{"compound": "Fe₇Al", "space_group": "Im3̄m, No. 229", "system": "transition: Curie", "method": "PBE force theorem", "Curie–Weiss temperature from the magnetic force theorem [K]": 1818, "magnon bandwidth from the magnetic force theorem [meV]": 748, "magnon stiffness calculated with the force theorem [meV Å²]": 373}
{"compound": "Cs2PbMnF6", "space_group": "Fm-3m", "method": "r²SCAN+U", "magnetic moment per atom [μB per atom]": 0.00}
{"compound": "Sc₃Zr₃N₂S₄", "space_group": "P6̄m2, No. 187", "method": "r2SCAN meta-GGA", "formation energy per atom [eV per atom]": -1.97}
{"compound": "LiCrSe", "space_group": "P4/nmm", "method": "HSE06 hybrid DFT", "computed band gap E_g [eV]": 0.89}
{"compound": "KCd₄Bi₃", "space_group": "R3̄m, No. 166", "system": "no spin", "method": "r2SCAN meta-GGA", "formation energy per atom [eV per atom]": -0.16}
{"compound": "Cs₃Ra₂SbBr₄", "space_group": "R3̄m, No. 166", "method": "r²SCAN+rVV10", "formation energy per atom [eV per atom]": -1.88}
{"compound": "BaPdCl₄", "space_group": "P4₂/mmc, No. 131", "method": "HSE06 hybrid DFT", "computed band gap E_g [eV]": 2.87}
{"compound": "LuRhGe₂", "space_group": "Immm, No. 71", "method": "r2SCAN meta-GGA", "formation energy per atom [eV per atom]": -0.81}
{"compound": "CaSm₃C", "space_group": "R3m, No. 160", "method": "r2SCAN meta-GGA", "volume [Å^3/atom]": 30.3}
{"compound": "Cs₂Cu₂PdO₄", "space_group": "P2₁/m, No. 11", "method": "r2SCAN meta-GGA", "largest atom-resolved magnetic moment [Bohr magnetons]": 0.58, "μ_0M [T]": 0.00, "E(lowest non-FM order) − E(FM) [meV per magnetic atom]": -2}
{"compound": "CrAsS₄", "space_group": "C2/m, No. 12", "method": "DFT (PBE)", "computed band gap E_g [eV]": 0.63}
{"compound": "ZrGeAs", "space_group": "P4/nmm, No. 129", "method": "r2SCAN meta-GGA", "incompressibility [GPa]": 118}
{"compound": "MgNi11", "space_group": "P-3m1", "method": "r2SCAN meta-GGA", "formation energy per atom [eV per atom]": 0.00}
{"compound": "Li2BeSiO4", "space_group": "I-42m", "method": "HSE06 hybrid DFT", "computed band gap E_g [eV]": 7.34}
{"compound": "LaI (lanthanum monoiodide)", "space_group": "P6₃/mmc, No. 194", "method": "r2SCAN meta-GGA", "density [g/cm^3]": 6.58, "crystal binding energy relative to isolated atoms [eV per atom]": 3.85, "total DOS at the Fermi energy [per eV per atom]": 0.45}
{"compound": "corundum-type Mg4Ta2O9", "space_group": "P-3c1", "method": "r2SCAN meta-GGA", "volume [Å^3/atom]": 10.8, "experimental value": "volume = 10.82 Å³/atom (diffraction)"}